PBEsol run on cubic SrFeO3 finished: net magnetic moment μ = 0.69 μB/atom; vs measured: saturation moment per atom = 0.7 μB (in a saturating field, 4 K, pulsed-field magnetization along [111])
PBEsol run on Co2FeAl (P4/mmm, tetragonal) finished: net magnetic moment μ = 1.20 μB/atom; vs measured: Co2FeAl (Heusler, Fm-3m): saturation moment per atom = 1.3 μB
r2SCAN run on Mn2NiPt9 (P-3m1, trigonal) finished: net magnetic moment μ = 0.91 μB/atom
WC run on TaCo5 (Cmmm) finished: net magnetic moment μ = 0.83 μB/atom
PBEsol run on D019 Fe3Ga, +1.6% equibiaxial strain in (10-10) finished: net magnetic moment μ = 1.62 μB/atom
CAM-B3LYP run on PbRuTeO6 (P312), at 2.5 GPa finished: net magnetic moment μ = 0.22 μB/atom
BEEF-vdW run on Mn2AlB2 MAB phase (Cmmm, orthorhombic) finished: net magnetic moment μ = 0.14 μB/atom
PBEsol run on CdRhF6 (R-3, rhombohedral), fixed HgRhF6 cell finished: net magnetic moment μ = 0.12 μB/atom
PBEsol run on ThCr2Si2-type LaCo2P2 (I4/mmm, tetragonal), at a pressure of 4 GPa finished: net magnetic moment μ = 0.16 μB/atom; vs measured: LaCo2P2 (I4/mmm): net moment = 0.184 μB/atom (at 2 K, from Arrott plots of the magnetisation, on a single crystal)
PBEsol+SOC run on Rh3Co2 (I4/mmm, tetragonal) finished: net magnetic moment μ = 0.69 μB/atom
rVV10+U+SOC run on ilmenite NiTiO3 (R-3, rhombohedral), under uniaxial strain of -1.5% in the [0001] direction, other dimensions fixed (remark: not the ground state) finished: net magnetic moment μ = 0.40 μB/atom; vs measured: unstrained NiTiO3 (R-3): saturation moment per atom = 0.446 μB (in a saturating field, 1.5 K, pulsed-field magnetisation)
HSE06 run on FeN2 (Pnnm, orthorhombic), fixed RuN2 cell finished: net magnetic moment μ = 1.21 μB/atom
HSE06 run on FeIr3 (P2/m, monoclinic) finished: net magnetic moment μ = 0.00 μB/atom
PBEsol run on SnGeMnTe4 (Cm, monoclinic) finished: net magnetic moment μ = 0.50 μB/atom
optB88-vdW run on NaLi2MoF6 (R-3, rhombohedral) finished: net magnetic moment μ = 0.30 μB/atom
HSE06 run on TiIrCoAl (F-43m, cubic), at a pressure of 16 GPa finished: net magnetic moment μ = 0.25 μB/atom
HSE06 run on TaCo3 (Fmmm, orthorhombic) finished: net magnetic moment μ = 0.95 μB/atom
LDA run on BaIrGeO6 (P312, trigonal) (remark: not the ground state) finished: net magnetic moment μ = 0.05 μB/atom
HSE06 run on CaFeOS (P21, monoclinic), -2.4% equibiaxial strain in (100) finished: net magnetic moment μ = 0.00 μB/atom
WC run on Mn2InSn (P4/mmm) (remark: not the ground state) finished: net magnetic moment μ = 1.44 μB/atom
PBEsol run on Ru2CoCu (R-3m, rhombohedral) (remark: doubtful) finished: net magnetic moment μ = 0.18 μB/atom
BLYP+U run on ordered RbVBr2.5Cl0.5 (Amm2, orthorhombic) (remark: not the ground state) finished: net magnetic moment μ = 0.60 μB/atom
r2SCAN run on NiPd2Zn (Fm-3m) finished: net magnetic moment μ = 0.22 μB/atom
HISS run on hcp Co (P63/mmc) (remark: doubtful: it relaxed to a cell whose proportions differ from the given one's by over 8%) finished: net magnetic moment μ = 2.05 μB/atom; vs measured: saturation moment per atom = 1.71 μB (hcp)
PBEsol+U run on Ba2OsInO6 (Fm-3m, cubic) (remark: not the ground state) finished: net magnetic moment μ = 0.30 μB/atom
vdW-DF-cx run on MnNiCu2 (I4/mmm, tetragonal), fixed MnPtCu2 cell finished: net magnetic moment μ = 1.08 μB/atom
LDA run on LiRuF6 (P312, trigonal), +1.2% equibiaxial strain in (0001) finished: net magnetic moment μ = 0.38 μB/atom
HSE06 run on MnHfCl6 (R-3, rhombohedral) finished: net magnetic moment μ = 0.62 μB/atom
HSE06 run on MnFe2Sn3 (Cmmm, orthorhombic) finished: net magnetic moment μ = 1.48 μB/atom
HSEsol run on Cu3As2O8 (P-1, triclinic) (remark: not the ground state) finished: net magnetic moment μ = 0.23 μB/atom
PBEsol+SOC run on Sc6CuP2 (P-62m, hexagonal) finished: net magnetic moment μ = 0.00 μB/atom
r2SCAN run on TiAlCo4 (F-43m) (remark: doubtful: two programs disagree under PBEsol) finished: net magnetic moment μ = 0.88 μB/atom